DFT-PBE gives MgCo6P4 (space group P-6m2, No. 187) a lattice parameter a of 6.564 Å and a unit cell dimension c of 3.356 Å. In the lab, it shows a = 6.609, c = 3.38 Å (X-ray diffraction).

PBE+U gives In6Mn2PtO8 (space group Fm-3m, No. 225) a lattice parameter a of 10.32 Å.

rev-vdW-DF2 gives MoVSeTe3 (space group P3m1) a lattice parameter a of 3.490 Å, a unit cell dimension c of 13.61 Å, a theoretical density of 7.039 g/cm^3 and a mean NN distance of 2.654 Å.

PBE+U predicts that SrCuVF6 (space group P-31c, No. 163) has a lattice parameter a of 5.545 Å and a unit cell dimension c of 10.41 Å.

DFT-PBEsol gives SnSi7 (space group P3m1) a lattice parameter a of 3.914 Å, a unit cell dimension c of 13.01 Å, a theoretical density of 3.035 g/cm^3, a mean NN distance of 2.383 Å, a minimum first-shell coordination distance d_min of Sn of 2.503 Å and a longest Sn bond length in the first coordination shell of 2.586 Å.

DFT-PBE predicts that Cs6K3MnSb4 (space group P63/mmc, No. 194) has a lattice parameter a of 11.18 Å and a unit cell dimension c of 11.71 Å.

DFT-PBE gives CoCuAl (space group F-43m) (+1% biaxial strain in the (111) plane) a lattice parameter a of 5.552 Å, a theoretical density of 5.804 g/cm^3, a mean NN distance of 2.395 Å, a minimum first-shell coordination distance d_min of Cu of 2.392 Å, a longest Cu bond length in the first coordination shell of 2.408 Å and a relative change in the (111) interplanar spacing of -1.761 %.

DFT-PBE gives VTaC2 (space group P-6) a lattice parameter a of 5.091 Å, a unit cell dimension c of 5.883 Å, a theoretical density of 9.654 g/cm^3, a mean NN distance of 2.072 Å, a minimum first-shell coordination distance d_min of Ta of 2.164 Å and a longest Ta bond length in the first coordination shell of 2.201 Å.